| Compound | Space group | Case | Theory | Formation energy [eV per atom] | measured |
|---|---|---|---|---|---|
| WFeSi2 | P21, No. 4 | - | DFT-r2SCAN | -0.21 | - |
| Na2Ti2NbTe5 | Pmm2 | - | DFT-r2SCAN | -0.84 | - |
| CrTh2N4 | I4/mmm, No. 139 | - | DFT-PBEsol | -1.45 | - |
| Cu3AlAs2 | P31m, No. 157 | - | r²SCAN+rVV10 | -0.12 | - |
| ScZn2Ga | P3, No. 143 | - | DFT-r2SCAN | -0.44 | - |
| ZrIn2 | I41/amd | - | DFT-r2SCAN | -0.40 | formation enthalpy -114.6 kJ/mol, or -0.3959 eV/atom (298 K, drop solution calorimetry in liquid aluminium) |
| 1T-hafnium disulfide | P-3m1, No. 164 | treated as non-magnetic | r²SCAN+rVV10 | -1.81 | - |
| CaNiScO4 | P-1, No. 2 | - | r²SCAN+U | -2.68 | - |
| Y5Pt2Bi | Amm2, No. 38 | - | DFT-r2SCAN | -0.82 | - |
| BiGaO2(CO3) | Pnma, No. 62 | - | DFT-r2SCAN | -1.63 | - |
| MnZrO3 | P63cm, No. 185 | - | r²SCAN+U | -3.08 | - |
| ScAg3GaBi3 | P4/nmm, No. 129 | - | r²SCAN+rVV10 | -0.16 | - |
| Cr2Si | Cmcm, No. 63 | - | DFT-r2SCAN | -0.13 | - |
| Sr4Lu3F17 | R-3, No. 148 | - | DFT-HSE06 | -4.17 | - |
| Ni2Ga2O5 | Cmcm, No. 63 | - | r²SCAN+U | -1.76 | - |
| Au2TiSi | Cmcm | - | DFT-r2SCAN | -0.37 | - |
| AlSbSiO6 | P321, No. 150 | - | r²SCAN+rVV10 | -2.59 | - |
| krypton difluoride | P212121, No. 19 | - | r²SCAN+rVV10 | -0.11 | KrF2 (solid): formation enthalpy 15.5 kJ/mol, or 0.0535 eV/atom (298 K) |
| Ta5N3 | P31m | - | DFT-r2SCAN | -1.02 | - |
| InGe14As | F-43m, No. 216 | - | DFT-r2SCAN | 0.06 | - |
| Pb2ZrO5 | P21/c, No. 14 | - | r²SCAN+rVV10 | -2.08 | - |
| MgBe2H6 | P21, No. 4 | - | r²SCANh | -0.15 | - |
| Ti5MoAl2 | P-4m2, No. 115 | - | DFT-PBEsol | -0.23 | - |
| MnThO3 | Pnma, No. 62 | - | r²SCAN+U | -3.22 | - |